rhombohedral InAl₄N₂P₃ (space group No. 160), +2% biaxial strain in the (10-10) plane by hybrid DFT (HSE06) -> computed bandgap 0.30 eV
rhombohedral NaAg₂InCl₆ (space group No. 146) by DFT-PBEsol -> softest optical mode frequency at q = 0 (negative if unstable) 39.41 1/cm
BaCo2Sb2 (space group I4/mmm) by PET-OMat-S (machine-learned potential) -> average volume per atom 23.5 Å3/atom
TaRu2Pt (space group C2/m) by r2SCAN+SOC -> average volume per atom 14.7 Å3/atom
cubic Ti₆IrBi (space group No. 200), +1.5% biaxial strain in the (001) plane, other dimensions held by DFT (r2SCAN) -> mean density of states in a window of roughly ±0.2 eV centred on EF 1.011 states/eV per atom, ΔE vs. the undeformed cell 7.759 meV per atom, mean in-plane stress (negative in compression) 4.667 GPa
rock-salt LaP (space group Fm-3m) by BEEF-vdW -> average volume per atom 27.9 Å3/atom; vs lab value: volume 27.18 Å³/atom (diffraction)
orthorhombic In₂STe₂ (space group No. 44) by DFT-PBEsol (remark: without LO-TO splitting) -> highest optical phonon frequency at Γ 320 1/cm
ScHf3Ti2 (space group P-62m) by rMS-RPBEl -> enthalpy of formation 0.03 eV/atom